DFT results

[GGA-PBEsol] monoclinic Ga₅BP₆ (Cm): formation energy = -0.34 eV/atom
[SevenNet-0 (machine-learned potential)] trigonal AlCuCo (P3m1): bulk modulus = 147 GPa
[PBE0@PBE] defect chalcopyrite Al₂CdSe₄, +2.4% biaxial strain in the (001) plane: computed band gap = 3.59 eV; vs lab value: unstrained Al2CdSe4 (I-4): band gap = 3.08 eV (13 K, optical energy gap)
[PET-MAD-S 1.6 (machine-learned potential)] monoclinic Sn₂Cu₅Ag₄Sb (Cm), -3% biaxial strain in the (001) plane (remark: doubtful: it relaxed to a cell whose proportions differ from the given one's by over 8%): volume = 16.2 Å³/atom
[GGA-PBE] monoclinic CaBrCl (P2/m), +1.2% biaxial strain in the (001) plane: mean electron effective mass = 0.69 m_e
[PET-OMAD-S (machine-learned potential)] monoclinic AlScYN₃ (Cm), +1% uniaxial strain along [010]: energy relative to the unstrained cell = 0.918 meV/atom, uniaxial stress, positive in tension = 2.676 GPa
[GGA-PBEsol] MgCdSSe (P3m1), +3.6% uniaxial strain along [11-20]: lowest optical phonon at the zone centre (negative if imaginary) = 46.64 cm⁻¹, mean electronic relative permittivity = 5.470, long-wavelength refractive index (mean over directions) = 2.339
[GGA-PBE] PbTi2SnO6 (P4/mmm), at 3 GPa: hole mass (harmonic mean over directions) = 0.409 m_e
[GGA-PBEsol] cubic V₃TaC₄ (Pm-3m): volume = 9.4 Å³/atom
[GGA-PBEsol] orthorhombic Al₂GaAs₃ (Imm2), +3% biaxial strain in the (001) plane, other dimensions held: computed smallest direct gap = 0.831 eV
[SevenNet-0 (machine-learned potential)] monoclinic Zn₅MgO₆ (Cm) (remark: without LO-TO splitting): highest zone-center phonon frequency = 549 cm-1
[MACE-MPA-0 (machine-learned potential)] tetragonal Ag₃Ir₃Sb₂ (P4mm) (remark: without LO-TO splitting): highest zone-center phonon frequency = 152 cm-1